DFT results

* CuPt-ordered Ga₂AsSb(11-20), 6.4-Å-thick slab: SevenNet-l3i5 (machine-learned potential) γ_surf 0.46 J m-2
* Ga₄TeSe₃ [Cm]: PBE+D3(BJ) cell volume per atom 25.9 Å^3/atom
* Li₂Ag₂Sn₂Sb₃As [Fmm2]: r2SCAN (remark: doubtful: it includes the strain energy of another functional's geometry) ΔEf -0.19 eV/atom
* Ga₅AlP₆ [P3m1], Sn_Ga defect (site 1 of 5), doped with 5% tin: PBE unit-cell parameter a 3.904 Å, c lattice constant 19.21 Å, mean dopant–neighbour distance over the 4 closest atoms 2.534 Å, ΔV/V (per-atom volumes) 1.357 %
* Cd₃HgZnTe₅(010) [Cm], 9.1-Å-thick slab: PBE electron affinity χ 3.83 eV
* Ta₃Ge₅Si(001) [C2], 13.4-Å-thick slab: r2SCAN vacuum work function 4.40 eV
* rubidium hexafluorostannate (Rb₂SnF₆) [P-3m1], (11-20) slab, 9.3-Å-thick slab: PBE γ_surf 0.27 J m-2
* Ni₃Cu₃Al₂(11-20) [R-3m], 8.1-Å-thick slab: PBE γ_surf 1.63 J m-2
* Na₃Sc₃Ag₆As₄P₂ [P321]: LDA calculated energy gap between occupied and unoccupied states 0.000 eV
* Mg₄ZnO₅ [C2/m]: PBEsol VRH shear modulus G 110.7 GPa, isotropic Young's modulus in the Voigt–Reuss–Hill (VRH) scheme 270.7 GPa, hole effective mass (harmonic mean over directions) 1.211 m_0
* Cd2AsCl [R3m]: PBEsol ΔEf -0.32 eV/atom
* Hf₂CN [R-3m]: PBEsol (remark: doubtful: it includes the strain energy of another functional's geometry) ΔEf -1.66 eV/atom
* Pt3SSe5 [R3]: r2SCAN+D3(BJ) D(E) averaged from about 0.4 eV below to about 0.4 eV above EF 0.130 states/eV per atom
* Mg₃Zn₂O₅ [Immm]: PBE+D3(BJ) (remark: doubtful: it includes the strain energy of another functional's geometry) ΔEf -2.22 eV/atom
* hcp cadmium(0001), 22.6-Å-thick slab: MACE-MPA-0 (machine-learned potential) γ_surf 0.21 J m-2 [lab value: Cd (phase not stated): mean surface energy = 0.67 J/m² (573 K)]
* 2H-tungsten ditelluride, isolated sheet, 4-layer-thick film: rSCAN ionization potential (IP) 4.78 eV
* MnP-type iron monophosphide [Pnma], neutral Vac_Fe defect, 32-atom supercell: PBEsol mean outward relaxation of the nearest neighbours around the defect -0.029 Å, greatest distance moved by any host atom 0.088 Å
* Nb₄CP₃ [P3m1], neutral Vac_Nb defect (site 6 of 8), 48-atom simulation cell, with respect to the elemental phases: r2SCAN energy of formation 1.42 eV
* GaAlN₂(100) [Pmn2₁], 4.8-Å-thick slab: HSE06@PBE calculated minimum vertical band gap 2.770 eV
* indium monoselenide (InSe) [R3m], isolated sheet, 1-layer-thick film: PBEsol+D3(BJ) calculated Eg 1.64 eV [lab value: InSe (gamma, layered, R3m): optical gap = 1.55 eV (few layers, 4 layers, 300 K, photoluminescence)]
* GaAl2BN4 [Aem2], neutral N interstitial, 32-atom cell: MS2 total spin moment per cell 1 μB, largest local magnetic moment (spin contribution) 0.497 μB
* wurtzite AlN [P63mc], (10-10) surface, 13.5 Å film: PBEsol electron affinity χ 2.98 eV [lab value: AlN (P63mc): electron affinity = 1.9 eV]
* InAlAsP(11-20) [P3m1], 6.2-Å-thick slab: PBE calculated Eg 1.11 eV
* hcp Co [P63/mmc]: PBE total magnetic moment per atom 1.62 μB per atom [lab value: saturation moment per atom = 1.715 μB (hexagonal, near 0 K)]